Simulation summary

Q: What does SevenNet-l3i5 (machine-learned potential) give for SnSi3 [P-4m2] (remark: without LO-TO splitting)?
A: The highest phonon wavenumber at q = 0 (without LO–TO splitting) is 433 cm^-1.

Task: estimate the Tersoff (force field) result for ordered Ge0.1Si0.9 [R3m, No. 160] (remark: without LO-TO splitting).
Answer: highest phonon wavenumber at q = 0 (without LO–TO splitting) 530 cm^-1

Experiment gives unstrained KBH4 (Fm-3m) a highest zone-centre phonon of 2312 cm⁻¹ (powder, 295 K, Raman).
Task: estimate the PBE result for cubic KBH4 [F-43m, No. 216] (under uniaxial strain of -2% in the [110] direction) (remark: without LO-TO splitting).
Answer: highest phonon wavenumber at q = 0 (without LO–TO splitting) 2351 cm^-1

Task: estimate the MACE-MPA-0 (machine-learned potential) result for ordered Hf0.5Zr0.5N [P-3m1, No. 164] (remark: without LO-TO splitting).
Answer: highest phonon wavenumber at q = 0 (without LO–TO splitting) 603 cm^-1

Task: estimate the PBEsol result for ordered RbTa0.5Nb0.5O3 [Fm-3m, No. 225] (lattice parameters set to K2TaNbO6 values) (remark: without LO-TO splitting).
Answer: highest phonon wavenumber at q = 0 (without LO–TO splitting) 895 cm^-1

Q: What does SevenNet-l3i5 (machine-learned potential) give for CaBe2CS [P3m1, No. 156] (ε_biax = +3.6% in the (0001) plane) (remark: without LO-TO splitting)?
A: The highest phonon wavenumber at q = 0 (without LO–TO splitting) is 837 cm^-1.

Q: What does PBEsol give for CuBiPCl [Pmn21, No. 31] (remark: without LO-TO splitting)?
A: The highest phonon wavenumber at q = 0 (without LO–TO splitting) is 363 cm^-1.

Q: What does LDA give for a two-dimensional (2D) nanosheet of ZrS2 (remark: without LO-TO splitting)?
A: The highest phonon wavenumber at q = 0 (without LO–TO splitting) is 350 cm^-1.